First-principles data

formula, space group, case, theory, remark, result, experiment
PtSe, R3m, -, r²SCAN, -, theoretical band gap 0.0 eV, -
La2Pd2PBiO2, P4mm, -, HSE12s, -, theoretical band gap 0.0 eV, -
Li3PS4, I-42m, -, r²SCAN, -, density 1.913 g/cm³; mean distance to the nearest neighbour 2.201 Å; lattice constant a 5.566 Å; lattice constant c 10.09 Å; mean distance from the Li site to its 4 nearest neighbours 2.449 Å, -
LiNaHgF6, P312, -, SOGGA, -, energy of formation -1.7 eV per atom, -
BaZnH2O2At2, Cm, -, GGA-PBEsol, -, lowest optical phonon at the zone centre (negative if imaginary) -104.3 cm⁻¹; mean electronic relative permittivity 4.384; long-wavelength refractive index (mean over directions) 2.094, -
CoP2O6, P-31m, -, PET-OMat-S (machine-learned potential), not the ground state, lowest optical phonon at the zone centre (negative if imaginary) 204.1 cm⁻¹, -
inverse perovskite Sr3PbO, -, +1% biaxial strain parallel to (110), AM05, -, volume 27 Å³ per atom, unstrained Sr3PbO (Pm-3m): volume = 27.32 Å³/atom (diffraction)
Rb2In2As2O, C2/m, -, GGA-PBEsol, -, bulk modulus 28 GPa, -
SrMgAuGa, R3m, -, MACE-MPA-0 (machine-learned potential), -, elastic constant C44 14.20 GPa; Poisson's ratio (Hill average) 0.248; longitudinal speed of sound in a polycrystal 2.782 km/s; transverse speed of sound in a polycrystal 1.611 km/s; elastic Debye temperature 179.2 K, -
rock-salt HfN, Fm-3m, -, PET-OMAD-S (machine-learned potential), -, volume 11 Å³ per atom, volume = 11.53 Å³/atom (diffraction)
LiCaP, P-62m, -, optB88-vdW, -, mean electron mass 0.38 electron masses, -
ordered MgBr0.5I1.5, Pm, -, HSE06+D3, -, volume 33 Å³ per atom, -
Cu6InSb, P-6m2, -, r²SCAN, -, resistivity at 300 K 11 μΩ cm, -
Zn3HgSe4, Amm2, -, LDA, -, energy of formation -0.5 eV per atom, -
skippenite (Bi2Se2Te), -, shear strain of +2.4% between the [1-100] and [11-20] directions, DD-r²SCANH, -, theoretical smallest direct gap 1.176 eV, "unstrained Bi2Se2Te (alloy, R-3m): band gap = 0.25 eV (ARPES at 10-80 K)"
GaBNAs, P-6m2, at p = 1 GPa, LDA (VWN), doubtful: the gap is so narrow that the bands may be crossed or inverted, theoretical band gap 0.1 eV, -
NaMgAuF6, P312, -, HSE, "doubtful: a missing or small moment may come from starting with too little spin, or none", density of states within about 0.2 eV of the Fermi level 1.044 states/eV per atom, -
zinc silicate (Zn2SiO4), I-42d, at p = 9 GPa, DD-r²SCANH, -, theoretical band gap 6.7 eV, "Zn2SiO4 (willemite, R-3) at ambient pressure: band gap = 5.4 eV"
Zn3STe2, C222, -, r²SCAN0+SOC, -, theoretical smallest direct gap 2.038 eV, -
TiWPtCu, Pmmm, -, r²SCAN, -, electron-phonon coupling constant λ 0.451; electrons' mean free path at 300 K 5.868 nm, -
ordered Cd0.125Zn0.875Te, P3m1, -, r²SCAN, -, density 5.620 g/cm³; mean distance to the nearest neighbour 2.660 Å; lattice constant a 4.346 Å; lattice constant c 28.73 Å; mean distance from the Te site to its 4 nearest neighbours 2.674 Å, -
CaGe3S4, Pm, -2.4% biaxial strain parallel to (010), r²SCANh, -, theoretical smallest direct gap 0.948 eV, -
Pt7Ni, Fm-3m, +2% biaxial strain parallel to (001), PBEsol+SOC, doubtful, net moment 0.2 μB per atom, -
wurtzite MgTe, P63mc, +1.5% shear strain between [11-20] and [0001], HSE06+BSE, -, refractive index at 589 nm with excitons 2.741, -